AlBN₂ (space group P-62m, No. 189), under 2 GPa; rev-vdW-DF2; cell volume per atom 10.6 Å^3/atom
YCu₂InO₄ (space group C2/m, No. 12); HSE06; calculated bandgap energy 2.53 eV
CuInO2 (space group P3m1); HSE06; calculated bandgap energy 0.00 eV
Hf₂SiGeO₈ (space group P2/m, No. 10); SevenNet-0 (machine-learned potential); bulk modulus 227 GPa
LiBiBr₄ (space group C2/m, No. 12); HSE06@PBE; calculated lowest direct band-gap energy E_dir 3.479 eV
BaMgAs (space group I4/mmm, No. 139); PBEsol (remark: doubtful: it relaxed to a cell whose proportions differ from the given one's by over 8%; without LO-TO splitting); highest optical phonon frequency at Γ 278 cm^-1
AuCu3-type LuGa₃; PBE; θD^el 261.6 K [observed: Debye temperature 187 K (AuCu3 type, single crystal, Bloch-Grüneisen fit to resistivity)]
W₂MoO₉ (space group Cmmm, No. 65), -1% strain applied along the [100] axis; PET-OMat-S (machine-learned potential); cell volume per atom 15.4 Å^3/atom
TiTaO₄ (space group Cmmm, No. 65), under 10 GPa; PBEsol; longest O bond length in the first coordination shell 2.009 Å; relative change in volume ΔV/V0 -3.965 %
niobium arsenide (NbAs) (space group I4₁md, No. 109), at the lattice parameters of NbP; PET-OMat-S (machine-learned potential); bulk modulus 252 GPa [observed: NbAs (tetragonal, I41md): bulk modulus 180 GPa (high-pressure XRD)]
Mg₃ZnSe₄ (space group Cm, No. 8); HSE06@PBE; calculated bandgap energy 2.91 eV
tetragonal WO3 (space group P4/ncc); PBE; ΔEf -2.16 eV per atom [observed: WO3 (monoclinic, P21/c): formation enthalpy -842.7 kJ/mol, or -2.184 eV/atom (298 K)]
Ce₃HfO₈ (space group C2/m, No. 12); r2SCAN; calculated bandgap energy 2.18 eV
Ga₂InB₃As₆ (space group P3m1, No. 156); LDA; cell volume per atom 16.5 Å^3/atom
HfZr5Au2Ag (space group Fmm2), +3% biaxial strain in the (001) plane; PBEsol; cell volume per atom 20.7 Å^3/atom
Si₃C (space group R3m, No. 160), under 15 GPa; Tersoff (force field); cell volume per atom 12.9 Å^3/atom
SnGe₉ (space group Cm, No. 8); PBEsol; ΔEf 0.02 eV per atom
Mg₂Cd₃Hg₃Te₈ (space group P222, No. 16); PET-OMAD-S+D3(BJ) (machine-learned potential); ΔEf -0.30 eV per atom
yttrium(III) chloride (YCl₃) (space group P6₃/m, No. 176), -1.6% strain applied along the [0001] axis; r2SCAN; ⟨ε⊥⟩ 1.258 %
In₃GaAl₂Sb₆ (space group P3m1, No. 156); PET-OMAD-S (machine-learned potential); cell volume per atom 31.7 Å^3/atom
lanthanum hexaboride (LaB₆) (space group Pm-3m, No. 221); rSCAN; density of electronic states g(E) within roughly 0.2 eV on either side of the Fermi level 0.125 states/eV per atom
fcc rhodium metal; MS2; cell volume per atom 13.5 Å^3/atom [observed: volume 13.75 Å³/atom (diffraction)]
AsNbS4 (space group Cm); PBE+D3(BJ); density of electronic states g(E) within roughly 0.2 eV on either side of the Fermi level 0.159 states/eV per atom
Sn₄S₂TeSe (space group Pm, No. 6), under 6 GPa; HSE06; calculated bandgap energy 0.36 eV
TaReTe₄ (space group P-6m2, No. 187); rev-vdW-DF2; cell volume per atom 26.1 Å^3/atom
HfTaC₂ (space group P-4m2, No. 115); PBEsol; wavenumber of the lowest-lying optical phonon at the Brillouin zone centre (negative if imaginary) 126.2 cm^-1
Sc₅Al₃N₈ (space group R-3m, No. 166), -1.5% strain applied along the [1-100] axis; r2SCAN; cell volume per atom 10.2 Å^3/atom
Sn₄ZrSe₁₀ (space group P-3m1, No. 164); HSE06@PBE; calculated lowest direct band-gap energy E_dir 1.482 eV
HfZrVN3 (space group P3m1), +2.25% shear strain between [11-20] and [0001]; r2SCAN (remark: doubtful); average distance from each atom to its closest neighbor 2.162 Å; shortest Zr–neighbor distance in the first coordination shell 2.210 Å; longest Zr bond length in the first coordination shell 2.329 Å
Ga2AlPAs2 (space group I-4m2), -3.6% biaxial strain in the (100) plane; PBEsol+D3(BJ); cell volume per atom 20.7 Å^3/atom
In₂Ga₂P₃Sb (space group Amm2, No. 38), +3% (010) biaxial strain; PBEsol+D3; strain energy Es 17.43 meV/atom; mean biaxial stress (tension positive) 3.642 GPa
GeSiO₄ (space group Cmmm, No. 65), under 4 GPa; PBE (remark: without LO-TO splitting); highest optical phonon frequency at Γ 866 cm^-1